Calculated properties

According to hybrid DFT (HSE06), Zr3TiO8 (zirconium titanium oxide) in No. 2 has a calculated band-gap energy of 4.78 eV.

At the hybrid DFT (HSE06) level, double perovskite Sr2LaBiO6 shows a calculated band-gap energy of 3.65 eV.

At the scattering in proportion to the density of states in r²SCAN with spin-orbit coupling level, Ga2GeSe in I-42d (temperature: 300, doping: 20) shows a Seebeck coefficient α with DOS-proportional scattering at an n-type carrier density of 10²⁰ cm⁻³ and 300 K of 30 uV/K and a Seebeck coefficient at 300 K and a hole concentration of 10²⁰ cm⁻³ (scattering rate proportional to the DOS) of 76 uV/K.

According to r²SCAN+rVV10, huntite-type thulium aluminium borate has a volume per atom of 8.8 Å³ per atom. As measured, TmAl3(BO3)4 (R32) has a volume of 8.96 Å³/atom (293 K, diffraction).

At the DFT (r2SCAN) level, ScCoSi (scandium cobalt silicide) in No. 62 shows a volume per atom of 14.5 Å³ per atom.

At the G0W0 with spin-orbit coupling level, SrCaAl4O8 (strontium calcium aluminum oxide) in No. 4 shows a calculated band-gap energy of 7.32 eV.

According to DFT (r2SCAN), MgZnS2 in I-42d has a volume per atom of 21.1 Å³ per atom.

According to DFT (r2SCAN), Ni14Pt2Si16Cl in No. 1 (without spin polarization) has an E_f of -0.34 eV atom⁻¹.